Computed values

Compound  Space group  Case  experiment  Theory  Remark  Result
ordered Hf0.5Zr0.5V2  Pmma  2 + 2 superlattice  -  PET-OMat-S (machine-learned potential)  -  V/N 16.4 Å^3/atom
Mg4SiGe  P4/mmm  1 + 1 superlattice  -  PET-MAD-S 1.6 (machine-learned potential)  -  ΔHf -0.28 eV/atom
PtSe2  -  sheet, two layers, turned 180°, Se over a deeper Se  -  SCAN  -  calculated band gap Eg 0.69 eV
ordered MnSb0.5As0.5  P-3m1  4 + 4 superlattice  -  DFT (PBEsol)  -  near-Fermi-level density of states (DOS, window half-width ≈ 0.4 eV) 0.810 states/eV per atom; spin polarization P close to the Fermi level -30.08 %; largest single-site spin moment (m_max) 2.727 μ_B
MoVS2TeSe  P3m1  1 + 1 superlattice  -  PBE+D3(BJ)  -  mass per unit volume 6.107 g/cm³; nearest-neighbor distance averaged over all atoms 2.451 Å; a-axis lattice constant 3.274 Å; cell length c 12.23 Å; average distance d_avg from Se to the 3 nearest atoms 2.496 Å; average distance d_avg from Te to the 3 nearest atoms 2.709 Å
TaSeS  R3m  2 + 2 superlattice  -  PBE+D3(BJ)  -  near-Fermi-level density of states (DOS, window half-width ≈ 0.4 eV) 0.539 states/eV per atom
metallic silver  -  -  plasma energy 9.17 eV (Drude fit to measured dielectric function)  SCAN  -  isotropically averaged Drude plasma energy 9.372 eV; ⟨ρλ⟩ (orientational average) 8.411 10⁻¹⁶ Ω m²
TiSeTe  P3m1  -  -  DFT (PBE)  doubtful: it includes the strain energy of another functional's geometry  ΔHf -0.90 eV/atom
WMoCo3Ni3  P3m1  2 + 2 superlattice  -  RPBE  -  V/N 12.0 Å^3/atom
PrSbTe  P4/nmm  -  -  DFT (PBEsol)  -  V/N 28.3 Å^3/atom
NbSSe  Cm  -  -  PBE+D3(BJ)  -  ΔHf -1.01 eV/atom
ordered Pb2CSn0.5Ge0.5  P3m1  2 + 2 superlattice  -  SevenNet-0 (machine-learned potential)  -  ΔHf 0.94 eV/atom
PtPdTe2Se2  P2  2 + 2 superlattice  -  PBE+D3(BJ)  -  near-Fermi-level density of states (DOS, window half-width ≈ 0.4 eV) 0.404 states/eV per atom
cubic strontium tin oxide  -  -  SrSnO3 (Pnma): volume 13.13 Å³/atom (diffraction)  DFT (PBE)  -  V/N 13.8 Å^3/atom
MnFe2Co  P-6m2  -  -  revPBE  doubtful  calculated band gap Eg 0.00 eV
InSn  P4/nmm  2 + 2 superlattice  -  DFT (PBE)  -  out-of-plane (c-axis) ρλ product 10.10 10⁻¹⁶ Ω m²
ZrSnSe2S2  P2/m  4 + 4 superlattice  -  PBE+D3(BJ)  doubtful: the k-mesh, or the interpolation on it, may be too coarse  near-Fermi-level density of states (DOS, window half-width ≈ 0.4 eV) 0.188 states/eV per atom
TiReS2TeSe  P3m1  2 + 2 superlattice  -  DFT-LDA  -  near-Fermi-level density of states (DOS, window half-width ≈ 0.4 eV) 0.760 states/eV per atom
ZrSeTe  -  freestanding sheet  -  DFT-LDA  -  workfunction 5.17 eV
GaAlBiSb  P3m1  2 + 2 superlattice  -  r²SCAN+D4  -  near-Fermi-level density of states (DOS, window half-width ≈ 0.4 eV) 0.032 states/eV per atom
ordered Al0.5Ga0.5P  P-4m2  3 + 3 superlattice  -  revPBE  doubtful  electron effective mass m* 0.36 m_e
InS  -  sheet, two layers, parallel, S over In  -  HSE06@PBE  -  CBM depth below vacuum 4.44 eV
SnSb2Se2Te2  -  freestanding sheet  -  HSE06@PBE  -  calculated band gap Eg 0.45 eV
gallium monosulfide  -  freestanding sheet, two layers, parallel, S over S  -  PBE+D3  -  CBM depth below vacuum 3.59 eV